Computed values

Calculations on YAsSe (Pnma) with r2SCAN meta-GGA yield a formation energy of -1.66 eV/atom.
With r2SCAN0, we obtain for Cs4Al2O6 (C2/m) an electronic permittivity of 2.64, a lowest optical vibration at Γ of 43 cm⁻¹ and a highest vibration at Γ, with the longitudinal shift of 937 cm⁻¹.
With r2SCAN, for the best-conducting or the mean polarisation, we obtain for RbB4N4 (P-6m2) (wavelength: 1550, thickness: 10) an energy of the lowest plasmon for the best-conducting or the mean polarisation of 1.73 eV and a photon energy at which transitions between bands give an ε2 of 1 for the best-conducting or the mean polarisation of 5.29 eV.
With r2SCAN meta-GGA, we obtain for Cu2CmBS4 (P3121) a volume of 17.2 Å³/atom.
With Boltzmann equation in PET-MAD, on a structure that the potential relaxed and DFT didn't, we obtain for Be2GeO4 (I-42d) (temperature: 300) a share of the lattice thermal conductivity that is tunnelling between modes at 300 K by the Boltzmann equation in a learned potential of 1.06 %, a share of the heat-carrying phonons' scattering that is by four-phonon collisions at 300 K by the Boltzmann equation in a learned potential of 1.9 %, a free path beyond which half of the heat is carried at 300 K by the Boltzmann equation in a learned potential of 121.7 nm, a lattice thermal conductivity along a at 300 K by the Boltzmann equation in a learned potential of 50.58 W/(m K), a lattice thermal conductivity along b at 300 K by the Boltzmann equation in a learned potential of 50.58 W/(m K) and a lattice thermal conductivity along c at 300 K by the Boltzmann equation in a learned potential of 52.51 W/(m K).
With Boltzmann equation in PET-MAD, on a structure that the potential relaxed and DFT didn't, we obtain for KB5C (P4mm) (temperature: 300) a share of the lattice thermal conductivity that is tunnelling between modes at 300 K by the Boltzmann equation in a learned potential of 0.78 %, a share of the heat-carrying phonons' scattering that is by four-phonon collisions at 300 K by the Boltzmann equation in a learned potential of 4.3 %, a free path beyond which half of the heat is carried at 300 K by the Boltzmann equation in a learned potential of 65.6 nm, a lattice thermal conductivity along a at 300 K by the Boltzmann equation in a learned potential of 38.92 W/(m K), a lattice thermal conductivity along b at 300 K by the Boltzmann equation in a learned potential of 38.92 W/(m K) and a lattice thermal conductivity along c at 300 K by the Boltzmann equation in a learned potential of 43.61 W/(m K).
Calculations on the (110) surface of defect chalcopyrite CdAl2Te4 (I-4) with r2SCAN+rVV10 (remark: may be polar) yield a surface energy of 0.60 J/m2.
With r2SCAN meta-GGA, we obtain for wurtzite silicon carbide a volume of 10.3 Å³/atom. In experiments on SiC (P63mc), the volume is 10.34 Å³/atom (diffraction).